{"compound": "chalcostibite copper antimony disulfide", "space_group": "Pnma, no. 62", "method": "RPBE", "remark": "without LO-TO splitting", "top zone-centre optical mode [1/cm]": 311, "experiment": "CuSbS2 (chalcostibite, Pnma): highest zone-centre phonon = 335 cm⁻¹ (film, Raman)"}
{"compound": "indium phosphide (InP)", "method": "DFT-PBEsol", "remark": "without LO-TO splitting", "top zone-centre optical mode [1/cm]": 296, "experiment": "highest zone-centre phonon = 306.9 cm⁻¹ (zinc blende (B3), confocal micro-Raman)"}
{"compound": "vacancy-ordered double perovskite cesium hexaiodostannate", "method": "DFT-PBE", "remark": "without LO-TO splitting", "top zone-centre optical mode [1/cm]": 150}
{"compound": "α-potassium lutetium tungstate", "method": "LAK", "remark": "without LO-TO splitting", "top zone-centre optical mode [1/cm]": 947}